Simulation summary

r²SCAN gives RuPSe (space group P2₁/c) (remark: without LO-TO splitting) a maximum zone-center phonon frequency (no LO-TO splitting) of 382 1/cm.

GW (G0W0@HSE06) predicts that AuBiS2 (space group R-3m) has a theoretical energy gap of 1.39 eV.

r²SCAN gives Mg2TiGeSe6 (space group R3) an atomic volume of 22.6 Å^3/atom.

HSE predicts that LaPt (space group Cmcm) (remark: doubtful: it includes the strain energy of another functional's geometry) has a ΔEf of -1.28 eV atom⁻¹. As measured, it has a formation enthalpy of -199 kJ/mol (298 K, high temperature calorimetry).

GGA-PBEsol gives Cd₅MgS₄Te₂ (space group P3m1) a shear modulus (VRH average) of 14.90 GPa, a Young's modulus (Voigt–Reuss–Hill average) of 40.75 GPa, an elastic tensor component C11 of 72.11 GPa, an elastic tensor component C12 of 42.89 GPa, an elastic tensor component C13 of 37.80 GPa and an elastic tensor component C33 of 79.28 GPa.

r2SCAN+D3(BJ)-ATM gives MgSc₂O₄ (space group Imma) a ΔEf of -3.58 eV atom⁻¹.

r²SCAN gives Ca₂CdH₆ (space group Fm3̄m) an atomic volume of 11.2 Å^3/atom.

GGA-PBEsol predicts that Sr2MgWO6 (space group P-1) has an atomic volume of 12.2 Å^3/atom.

optB86b-vdW predicts that BeZn₂O₃ (space group Imm2) has a theoretical Eg (direct) of 1.780 eV.

PET-OMat-S (machine-learned potential) predicts that AuAsTe₄ (space group C2/m) (at 3 GPa) (remark: without LO-TO splitting) has a maximum zone-center phonon frequency (no LO-TO splitting) of 137 1/cm.

DD-RSH-CAM predicts that CdI2-type MgCl₂ has a theoretical energy gap of 8.75 eV. As measured, MgCl2 (R-3m) has a band gap of 7.5 eV (estimated from Cl K X-ray emission and absorption spectra).

HSE predicts that Ti₄CoIrAl₄ (space group P1̄) (remark: doubtful: the cells may be in different spin or electronic states, so their differences needn't come from the stated change) has an atomic volume of 15.1 Å^3/atom.

r2SCAN-L gives CuSnBi (space group P6₃mc) (at 4 GPa) a density of states within about 0.2 eV of the Fermi energy of 0.429 states/eV per atom.

rVV10 gives Hf₃Te₅Se (space group R3) (on the lattice of Ti3Te5Se) a theoretical energy gap of 0.00 eV.

GGA-PBEsol gives LaCuAs₂ (space group R3̄m) (on the lattice of LaIrAs2) an average distance from each atom to its closest neighbor of 2.649 angstrom and an average nearest-neighbor distance at the 6-coordinate Cu site of 2.545 angstrom.

BEEF-vdW predicts that Mg4Cu2In (space group R-3m) has an atomic volume of 19.5 Å^3/atom.

r2SCAN+SOC predicts that ordered Ta₃Se₀.₅S₀.₅ (space group Pm3̄) has a density of states within about 0.4 eV of the Fermi energy of 0.435 states/eV per atom.

r²SCAN gives ScSb₂S₄Br (space group C2/m) (remark: without LO-TO splitting) a maximum zone-center phonon frequency (no LO-TO splitting) of 311 1/cm.

HSE predicts that NiPtF₆ (space group R3̄) has a lowest ω_opt(Γ) (< 0 if imaginary) of 136.1 1/cm.

LDA predicts that InGa2Al2N5 (space group Imm2) has a harmonic average of the effective mass of holes over crystal directions of 0.527 m_0.

PET-OMat-S (machine-learned potential) predicts that BeZn₂Se₃ (space group P3m1) has a lattice thermal conductivity at 300 K, averaged over x, y and z of 14.25 W/(m K), a lattice thermal conductivity κ⊥ (normal to c) at 300 K of 15.12 W/(m K), a κph ∥ c at 300 K of 12.52 W/(m K) and a directionally averaged lattice thermal conductivity at 300 K without isotope scattering of 15.02 W/(m K).

N12 gives RuPtAl2 (space group P4/mmm) a density of states within about 0.2 eV of the Fermi energy of 0.192 states/eV per atom and an average electron speed at the Fermi level of 6.949 10⁵ m/s.

HSE predicts that ZnLaYAl (space group F4̄3m) (remark: without LO-TO splitting) has a maximum zone-center phonon frequency (no LO-TO splitting) of 219 1/cm.

r²SCAN gives Pb₂MgSnTe₄ (space group R3m) (-1% biaxial strain in the (11-20) plane) a total energy per atom referenced to zero strain of 1.654 meV/atom and a mean in-plane stress σ∥ (positive = tensile) of -0.828 GPa.

LDA (VWN) gives Pd₇In (space group Fm3̄m) (remark: doubtful) a density of states within about 0.2 eV of the Fermi energy of 1.411 states/eV per atom.

rSCAN gives CdI2-type HfTe₂ a density of states within about 0.2 eV of the Fermi energy of 0.165 states/eV per atom and an average electron speed at the Fermi level of 3.668 10⁵ m/s.

HSE predicts that Ti₂W₃C₅ (space group Amm2) (remark: doubtful: it includes the strain energy of another functional's geometry) has a ΔEf of -0.10 eV atom⁻¹.

HSE gives Cu4TiTe4 (space group I-42m) (+0.75% uniaxial strain along [110]) a theoretical energy gap of 1.57 eV.

r2SCAN+D3(BJ)-ATM predicts that Ca₂MgPd₂ (space group Immm) (+2.4% biaxial strain in the (001) plane) has an atomic volume of 22.9 Å^3/atom.

GGA-PBEsol predicts that RbCa₂Cl₅ (space group Immm) (+3.6% shear strain between [010] and [100]) has a lowest ω_opt(Γ) (< 0 if imaginary) of 37.60 1/cm.

GGA-PBEsol gives MoCo (space group Pmma) an atomic volume of 12.5 Å^3/atom.

GGA-PBEsol gives Sr₂Cu₂InSi (space group P4mm) (remark: doubtful: two programs disagree under PBEsol) a ν_VRH of 0.287, a transverse elastic wave velocity in the polycrystal of 2.089 km s⁻¹ and a ΘD (elastic) of 243.1 K.